Calculated properties

Calculations on GeSiO4 in Cmmm (at 4 GPa) with GLLB-SC yield a harmonic mean of the directional hole effective masses of 1.211 m0.
Calculations on GaS in R3m, No. 160 with PBE0@PBE yield a calculated smallest direct gap of 3.034 eV. Measurements on GaS (P63/mmc) find a smallest direct gap of 2.79 eV (powder, diffuse reflectance).
Calculations on ZrPbTe4 in Cmc21 with optB88-vdW (remark: doubtful: it includes the strain energy of another functional's geometry) yield an E_form of -0.5 eV/atom.
Calculations on ε-Ti2N ((001) biaxial strain, ε = -2.4%) with GFN1-xTB (tight binding) yield a total energy per atom referenced to zero strain of 12.31 meV/atom and a mean in-plane stress σ_∥ (positive = tensile) of -6.819 GPa.
With PBEsol, we obtain for Ti3Co3Ge2Si in P-62m, No. 189 ((0001) biaxial strain, ε = +0.5%) a spin polarisation near the Fermi level of 6.18 %, a highest spin magnetic moment among all atomic sites of 0.162 μB, a total energy per atom referenced to zero strain of 0.326 meV/atom and a mean in-plane stress σ_∥ (positive = tensile) of 1.112 GPa.
With r2SCAN, we obtain for a sheet of NbSSe a density of electronic states g(E) within roughly 0.2 eV on either side of the Fermi level of 0.918 states/eV per atom.
With r2SCAN, we obtain for Sr2RuNbO6 in I4/m (-0.75% biaxial strain in the (001) plane) a net spin moment of 0.1 Bohr magnetons per atom.
Calculations on TiTa2NbO8 in Immm, No. 71 (+3% axial strain along [100] at fixed cross-section) with r2SCAN yield an average nearest-neighbor distance of 2.033 Å, a distance from niobium to the closest atom in its first coordination shell of 2.063 Å and a largest Nb–ligand distance in the first coordination shell of 2.069 Å.
With LDA, we obtain for Ge2Si3C3Sn2 in R3m, No. 160 ((0001) biaxial strain, ε = -1%) a total energy per atom referenced to zero strain of 2.451 meV/atom and a mean in-plane stress σ_∥ (positive = tensile) of -2.508 GPa.
With LDA+U, we obtain for WV2MoO10 in P-4, No. 81 a net spin moment of 0.1 Bohr magnetons per atom.
With LDA, we obtain for Sr2MnReSb4 in I-4m2, No. 119 a V/N of 25 Å³ per atom.
Calculations on V4S3Se3Te2 in Pm with PBE+D3(BJ) yield a net spin moment of 0.3 Bohr magnetons per atom.
Calculations on RhNiAl2 in P4/mmm, No. 123 with MACE-MPA-0 (machine-learned potential) yield a G_Hill of 86.68 GPa, a VRH-averaged elastic modulus E of 224.4 GPa, a stiffness matrix element C11 of 263.9 GPa, a stiffness matrix element C12 of 142.8 GPa, a stiffness matrix element C13 of 140.1 GPa and a stiffness matrix element C33 of 265.1 GPa.
With LDA, we obtain for 1T-PtSSe ((0001) biaxial strain, ε = +0.8%) (remark: doubtful) a density of electronic states g(E) within roughly 0.2 eV on either side of the Fermi level of 0.157 states/eV per atom.
Calculations on SiGe5N8 in Pm with PBEsol yield an electron effective mass m* of 0.29 m0.
Calculations on Sr2HfRuO6 in I4/m, No. 87 ([100] axis strained uniaxially by +2.4%) with SCAN (remark: doubtful) yield a V/N of 13 Å³ per atom.
Calculations on CaSnGe2 in P4/mmm with r2SCAN yield a calculated band gap of 0.0 eV.
With PBE, we obtain for In2PAs in R3m, No. 160 a V/N of 28 Å³ per atom.
Calculations on CuBi in P63/mmc, No. 194 with LDA yield a V/N of 20 Å³ per atom.
With LDA, we obtain for CrVS4 in P-6m2, No. 187 a density of electronic states g(E) within roughly 0.2 eV on either side of the Fermi level of 0.487 states/eV per atom and a highest spin magnetic moment among all atomic sites of 0.000 μB.
With r2SCAN, we obtain for Mg3Zn5Te8 in Pmm2, No. 25 (ordering with Pmm2 symmetry, 25% of pairs unlike) an E_form of -0.7 eV/atom.
Calculations on CdHgTe2 in Pmn21, No. 31 with Stillinger-Weber (force field) yield a G_Hill of 17.10 GPa, a VRH-averaged elastic modulus E of 45.22 GPa, a ν_H of 0.323, an isotropic aggregate V_P of 3.060 km/s, a polycrystalline shear wave velocity of 1.566 km/s and a θ_D from the mean sound velocity of 161.5 K.
With SevenNet-0+D3(BJ) (machine-learned potential), we obtain for TlNaF2 in R-3m, No. 166 (fixed KNaF2 cell) (remark: without LO-TO splitting) a highest phonon wavenumber at q = 0 (without LO–TO splitting) of 279 cm-1.
Calculations on BaPbSn2O6 in P4/mmm, No. 123 with PBE (remark: without LO-TO splitting) yield a highest phonon wavenumber at q = 0 (without LO–TO splitting) of 681 cm-1.
With AM05, we obtain for MnCoPd2 in Pmmm (-0.5% uniaxial strain along [001]) a V/N of 13 Å³ per atom.
With optB86b-vdW, we obtain for In3AlGa2P6 in P31m (+1% biaxial strain in the (0001) plane) a harmonic mean of the directional hole effective masses of 0.233 m0.
Calculations on Fe3Co2Pt in P-3m1, No. 164 (fixed Fe3Co2Ni cell) with vdW-DF2 yield a net spin moment of 2.0 Bohr magnetons per atom.
Calculations on LiCaP in P-62m (-1% biaxial strain in the (0001) plane) with PBEsol yield an electron effective mass m* of 0.35 m0.
Calculations on Na5NiSN2 in P4/mmm, No. 123 with PBEsol yield a net spin moment of 0.1 Bohr magnetons per atom.
With MACE-MPA-0+D3(BJ) (machine-learned potential), we obtain for ScCu2InO4 in P-3m1 a V/N of 13 Å³ per atom.
With PBEsol, we obtain for PdNiSi4 in R-3m, No. 166 a V/N of 14 Å³ per atom.
With PBE, we obtain for KLaRu2O6 in P4/mmm, No. 123 (shear strain of +6.75% between the [100] and [001] directions) an average nearest-neighbor distance of 2.109 Å, a distance from ruthenium to the closest atom in its first coordination shell of 1.883 Å and a largest Ru–ligand distance in the first coordination shell of 2.042 Å.